Calculated properties

TPSS run on MgLa3N (Pm-3m) finished: cell volume per atom = 27.4 Å3/atom
non-SCC DFTB (tight binding) run on low quartz (silicon(IV) oxide), at 4 GPa finished: cell volume per atom = 11.0 Å3/atom [measured: SiO2 (P3121) at ambient pressure: volume = 12.62 Å³/atom (diffraction)]
HSE06 run on Zn2SnSiO6 (R3) finished: E_f = -1.88 eV per atom
r2SCAN+D3(BJ) run on CsMg4PAs2 (P4/mmm), at 3 GPa finished: cell volume per atom = 23.7 Å3/atom